DFT results

BN (F-43m) was studied in r2SCAN+rVV10, where its atomic volume equals 5.9 Å³ per atom. Experiment gives it a volume of 5.91 Å³/atom (diffraction).
Within SevenNet-l3i5 (machine-learned potential), Li2PtO3 (C2/m) (at 5 GPa) is found to have an atomic volume of 9.2 Å³ per atom.
Within r2SCAN+rVV10, TiCr2CN2 (#156) is found to have an atomic volume of 8.6 Å³ per atom.
Within DFT-LDA, B2 PdCu is found to have an atomic volume of 12.6 Å³ per atom. Experimentally, it has a volume of 13.34 Å³/atom (diffraction).
Within HSE06 hybrid DFT, La4Sc (R-3m) (at 1.5 GPa) is found to have an atomic volume of 33.9 Å³ per atom.
Within r2SCAN meta-GGA, SnSi4O9 (#5) is found to have an atomic volume of 11.2 Å³ per atom.
Within r2SCAN meta-GGA, rubidium auride (RbAu) (#225) is found to have an atomic volume of 42.2 Å³ per atom. In experiments on RbAu (Pm-3m), the volume is 34.41 Å³/atom (293 K, diffraction).
Lu2AuZn (#6) was studied in GGA-PBEsol, where its atomic volume equals 21.1 Å³ per atom.